Simulation summary

| formula | symmetry | measured | functional | theoretical band gap [eV] |
|---|---|---|---|---|
| CuCNS | P63mc | band gap 3.6 eV | HSE | 3.49 |